compound, space group, system, theory, remark, result, experiment
NiCu2, C2/m, -, DFT-LDA, doubtful: it includes the strain energy of another functional's geometry, formation energy 0.07 eV/atom, -
MgZn2O3, Cm, -, DFT-LDA, -, mean distance from Zn to its 4 nearest neighbours 1.955 Å, -
orthorhombic Ta2O5, Cmmm, "arsenic replacing oxygen (site 3 of 3), 1 out of 20", r2SCAN+D3(BJ), doubtful: it includes the strain energy of another functional's geometry, substitution energy 7.03 eV, -
orthorhombic CoNiAl2, Pmma, "neutral cobalt-on-nickel antisite, 32-atom simulation cell, with respect to the elemental phases", GGA-PBEsol, -, formation energy 0.17 eV, -
LaPd2Sb2, P4/nmm, "(100) surface, 7.0 Å film", r²SCAN, -, surface energy 0.84 J/m2, -
monoclinic AsPS3, P21/c, "2D slab, 2 layers thick", HSE06@PBE, -, electron affinity 3.56 eV, -
cubic SrH2(111) slab, Fm-3m, 6.8 Å thick, GGA-PBEsol, doubtful: it includes the strain energy of another functional's geometry, surface energy 0.35 J/m2, -
Al2GaP3, P3m1, "Sn substituting for Al (site 2 of 2), 1 in 8", GGA-PBEsol, doubtful, calculated widest gap near the Fermi level 1.162 eV, -
tetragonal Si3CGe2(100) slab, I-4m2, 5.4 Å thick, GGA-PBEsol, -, surface energy 1.09 J/m2, -
β-InSe, P63/mmc, "sheet, 1 layer", PBE+D3(BJ), -, calculated smallest direct gap 1.669 eV, "InSe (P63/mmc): band gap = 1.34 eV (as the energy of the lowest free exciton, at 17 K, by optical absorption, on a single crystal)"
monoclinic ordered LiGa0.5Al0.5O2(010) slab, C2/m, 5.7 Å thick, GGA-PBEsol, -, surface energy 1.81 J/m2, -
cubic Mg2Si, Fm-3m, -, GGA-PBE, -, bulk modulus 55 GPa, bulk modulus = 55 GPa
InCu3O2, R-3m, -, SevenNet-0 (machine-learned potential), doubtful: it relaxed to a cell whose proportions differ from the given one's by over 8%, elastic constant C44 7.55 GPa, -
monoclinic Ta2PdSe6, C2/m, "2D slab, 2 layers thick", DFT-LDA, -, work function 5.39 eV, -
rhombohedral ordered HgSe0.5Te0.5, R3m, "neutral vacant selenium site, supercell of 28 atoms", PBEsol+D3(BJ), -, calculated gap between filled and empty levels 0.000 eV, -
monoclinic ordered Cd0.25Hg0.5Zn0.25S(010) slab, Cm, 10.3 Å thick, PBE+D4, doubtful: it includes the strain energy of another functional's geometry, surface energy 0.44 J/m2, -
InScN2, Pmmn, -, DFT-LDA, -, static dielectric constant 40.1, -
cubic BaZrO3, Pm-3m, "Rb substituting for Ba, 1 in 8", PET-OMat-S (machine-learned potential), -, substitution energy 3.62 eV, -
orthorhombic Li2Mg, Cmcm, "neutral vacant magnesium site, supercell of 36 atoms", PBE+D3(BJ), -, density of states within about 0.4 eV of the Fermi level 0.490 states/eV per atom, -
ordered BiSbSe0.5Te2.5, -, "neutral selenium-on-bismuth antisite (next to 1 Se and 5 Te) in a sheet, supercell of 20 atoms", GGA-PBEsol, -, work function 5.07 eV, -
hexagonal MoN, P63/mmc, "arsenic replacing nitrogen, 1 out of 16", r²SCAN, -, density of states within about 0.4 eV of the Fermi level 0.432 states/eV per atom, -
NiIn2O4, Fd-3m, -, PET-OMat-S (machine-learned potential), -, bulk modulus 137 GPa, -
tetragonal ordered Hf0.25Ti0.75N, P4/mmm, "neutral vacant nitrogen site (next to 1 Hf and 5 Ti), 32-atom simulation cell, with respect to the elemental phases", GGA-PBEsol, -, formation energy 2.97 eV, -
hexagonal TiSiC2, P63mc, "neutral vacant carbon site (next to 1 Si and 3 Ti), supercell of 32 atoms", HSE, -, calculated gap between filled and empty levels 0.000 eV; largest spin moment on one atom 0.475 μB, -
MgSn4GeO6, -, 2D slab, HSE, doubtful, ionization energy 5.91 eV, -
hexagonal GaTe, P63/mmc, "sheet, 3 layers", r2SCAN+D3(BJ), -, electron affinity 4.00 eV, -
orthorhombic ScNbB2(100) slab, Pmn21, 4.7 Å thick, GGA-PBE, -, surface energy 2.46 J/m2, -
hexagonal Rb3Cr2Cl9, P63/mmc, "tantalum replacing chromium, 1 out of 4", r2SCAN+rVV10, -, substitution energy 1.08 eV, -
orthorhombic Au2InSn(100) slab, Pmn21, 6.1 Å thick, r²SCAN, doubtful: it includes the strain energy of another functional's geometry, surface energy 0.68 J/m2, -
In2GaP3, P3m1, -, GGA-PBEsol, -, formation energy -0.24 eV/atom, -
h-WO3(11-20) slab, P6/mmm, 5.0 Å thick, AM05, doubtful: it includes the strain energy of another functional's geometry, surface energy 1.95 J/m2, -
tetragonal InBi, P4/nmm, "tin replacing bismuth, 25% Sn doping, +0.5% biaxial strain in the (001) plane", GGA-PBE, -, density of states within about 0.4 eV of the Fermi level 0.484 states/eV per atom, -